First-principles data

Task: estimate the MACE-MPA-0 (machine-learned potential) result for HfO8SnTi2 in P2, No. 3.
Answer: B0 165 GPa

Q: What does EAM (force field) give for Fe in Fm-3m, No. 225?
A: The B0 is 117 GPa.
In the lab, Fe (bcc, Im-3m) shows a bulk modulus of 173 GPa.

Task: estimate the PET-OMat-S (machine-learned potential) result for HfN4NbTi2 in P2/m, No. 10.
Answer: B0 263 GPa

Q: What does MACE-MPA-0 (machine-learned potential) give for AsGa2In2Sb3 in Pm, No. 6?
A: The B0 is 45 GPa.

Task: estimate the DFT-LDA result for wurtzite BP.
Answer: B0 175 GPa
In the lab, BP (F-43m) shows a bulk modulus of 173 GPa.

Task: estimate the PET-OMat-S (machine-learned potential) result for YAg3B in Pm-3m (on the lattice of YRh3B).
Answer: B0 238 GPa

Task: estimate the MACE-MPA-0 (machine-learned potential) result for CrWSb2 in P-3m1 (remark: doubtful: it relaxed to a cell whose proportions differ from the given one's by over 8%).
Answer: B0 82 GPa

Task: estimate the PET-OMat-S (machine-learned potential) result for CoFeNi4Pt2 in Pmmm, No. 47.
Answer: B0 162 GPa

Q: What does PET-MAD-S 1.6 (machine-learned potential) give for HgMgS8Zn6 in P3m1, No. 156?
A: The B0 is 69 GPa.

Q: What does GFN1-xTB (tight binding) give for C6PbSi5 in P3m1, No. 156?
A: The B0 is 184 GPa.

Task: estimate the DFT (PBE) result for vacancy-ordered double perovskite Cs2I6Pt.
Answer: B0 7 GPa

Q: What does PET-OMAD-S (machine-learned potential) give for La2AgGaSb4 in P-4m2 (remark: doubtful: it relaxed to a cell whose proportions differ from the given one's by over 8%)?
A: The B0 is 59 GPa.

Task: estimate the PBE+D3(BJ) result for N2SiZn in R3m, No. 160.
Answer: B0 180 GPa

Q: What does DFT (PBEsol) give for Ir2P in Fm-3m, No. 225?
A: The B0 is 308 GPa.
In experiments on it, the bulk modulus is 306 GPa (cubic anti-fluorite (CaF2-type), 300 K, synchrotron powder XRD in diamond anvil cell).

Task: estimate the DFT (PBE) result for NiPd3 in Pm-3m, No. 221.
Answer: B0 169 GPa

Q: What does vdW-DF2 give for Li3Cd in Fm-3m?
A: The B0 is 26 GPa.

Q: What does DFT (PBE) give for CHf in Fm-3m, No. 225 (keeping the NbC lattice)?
A: The B0 is 342 GPa.
Measurements on unstrained CHf (B1 NaCl, Fm-3m) find a bulk modulus of 242 GPa (298 K).

Task: estimate the MACE-MPA-0+D3(BJ) (machine-learned potential) result for YSi2NbO8 in I-4m2.
Answer: B0 195 GPa

Q: What does Stillinger-Weber (force field) give for wurtzite GaN?
A: The B0 is 206 GPa.
Experimentally, it has a bulk modulus of 188 GPa (hexagonal).

Q: What does PBE+D3 give for AsCa4Sb in I4mm, No. 107?
A: The B0 is 37 GPa.

Q: What does r2SCAN+D4 give for cubic F2Hg?
A: The B0 is 108 GPa.
Experiment gives it a bulk modulus of 94.4 GPa (powder, high-pressure X-ray diffraction).

Q: What does MACE-MPA-0+D3(BJ) (machine-learned potential) give for Ti2N2ClBr in Pmm2?
A: The B0 is 46 GPa.

Task: estimate the SevenNet-l3i5+D3(BJ) (machine-learned potential) result for Ga4S2SeTe in P3m1, No. 156.
Answer: B0 28 GPa

Task: estimate the MACE-MPA-0 (machine-learned potential) result for Br12Cs4Pb3Sn in Im-3m, No. 229.
Answer: B0 20 GPa

Q: What does PET-OMat-S (machine-learned potential) give for CInN2Ti2 in Cm, No. 8?
A: The B0 is 198 GPa.

Q: What does vdW-DF-cx give for rock-salt PbSe?
A: The B0 is 52 GPa.
As measured, it has a bulk modulus of 47.9 GPa (rock salt, 298 K, high-pressure neutron powder diffraction).

Q: What does PET-OMat-S (machine-learned potential) give for BGaP2 in P3m1, No. 156?
A: The B0 is 102 GPa.

Q: What does DFT-LDA give for CdTe2Zn in P-4m2, No. 115?
A: The B0 is 51 GPa.

Task: estimate the DFT (PBEsol) result for GaAl2BSb4 in Pmm2.
Answer: B0 61 GPa

Q: What does r2SCAN+D3(BJ)-ATM give for HfO8Si3 in P2/m, No. 10?
A: The B0 is 290 GPa.

Q: What does rev-vdW-DF2 give for CdCl2 in R-3m, No. 166?
A: The B0 is 22 GPa.

Task: estimate the PBE+D3(BJ) result for ClNZn2 in P3m1, No. 156.
Answer: B0 48 GPa